crystal  space group  system  measured  method  remark  result
Ba2SrTi3O9  P4mm, #99  (001) plane strained biaxially by +1.6%  -  LDA  -  strain-induced change in total energy 6.497 meV atom⁻¹; average in-plane stress (tensile positive) 5.644 GPa
TaReSe4  P-6m2, #187  external pressure of 0.5 GPa  -  PBE  -  calculated E_g 0.0 eV
ZrS2  Pca21, #29  external pressure of 7.5 GPa  ZrS2 (P-3m1) at ambient pressure: band gap 1.82 eV  HSE06@PBE  -  calculated E_g 1.8 eV
AuBiSe2  P3m1  -  -  vdW-DF-C09  -  calculated E_g 0.0 eV
D023 ZrAl3  I4/mmm  at 15 GPa  -  LDA  -  electronic DOS in a window of about ±0.2 eV centered on the Fermi energy 0.252 states/eV per atom
CdCl2  Pnnm, #58  -  CdCl2 (R-3m): band gap 6.4 eV (single crystal, near-normal-incidence reflectance)  LDA (VWN)  -  calculated lowest direct band-gap energy E_dir 2.404 eV
Ba2ScTaO6  P4/mmm, #123  ordered P4/mmm structure with 33% unlike-atom pairs  -  PBEsol  -  mass density 7.171 g cm⁻³; nearest-neighbor distance averaged over all atoms 2.163 angstrom
PdNiZn2  P4/mmm, #123  -  -  LDA  doubtful: it includes the strain energy of another functional's geometry  enthalpy of formation -0.4 eV atom⁻¹